Computed values

AgInTe2 (space group P3m1, No. 156) by PBEsol => V/N 33.0 A^3/atom [experimental value: AgInTe2 (I-42d): volume 33.02 Å³/atom (diffraction)]
Ag7In3 (space group C2/m) by r2SCAN => V/N 18.7 A^3/atom
RuFeRhGa (space group F-43m, No. 216), (110) slab, 4.2 Å thin film by PBEsol => average nearest-neighbor distance ⟨dNN⟩ 2.479 Å, separation of the film's two opposite outermost atomic planes 2.483 Å, minimum interatomic distance 2.435 Å
AgGe2As3 (space group Cc), (010) surface, 6.1 Å film by r2SCAN => average nearest-neighbor distance ⟨dNN⟩ 2.428 Å, separation of the film's two opposite outermost atomic planes 4.411 Å, minimum interatomic distance 2.392 Å
CsMnAs (space group P4/nmm, No. 129), manganese-site lithium, sublattice concentration 1/8 by PBEsol+DMFT => largest lasting magnetic moment of any d shell in the paramagnetic regime 3.513 μB, maximum instantaneous local moment of a d shell 3.680 μB
CaPdIn (space group P31m), Pt substituting for Pd (next to 3 Ca and 6 In), 1 in 9 by OFR2 => N(E) within ~0.4 eV of EF 0.485 states/eV per atom
Pd4PtNiGe3 (space group P1, No. 1), neutral germanium monovacancy (site 1 of 3), supercell size: 27 atoms, reference: pure elements by PBEsol => formation energy 2.72 eV
FePt8, (100) film, about 8 Å thick ({110} on the underlying cubic axes), with Cu for the outermost Pt by HSE06 => magnetic moment 0.47 μB per atom
Fr2CdTe2 (space group Ibam, No. 72), cadmium-site indium, sublattice concentration 1/6 by HSE06 => substitution energy E_sub 0.96 eV
In4GaP3Sb2 (space group F222, No. 22), antimony-site selenium, sublattice concentration 1/6 by r2SCAN => substitution energy E_sub -0.43 eV
K4RhO5 (space group I4, No. 79), neutral copper interstitial, supercell size: 30 atoms, reference: pure elements by PBEsol => formation energy 0.82 eV
Zn3Cd2S4Se (space group P1, No. 1) by SevenNet-0+D3(BJ) (machine-learned potential) => polycrystalline transverse sound velocity 2.099 km s⁻¹, Debye temperature (elastic) 250.1 K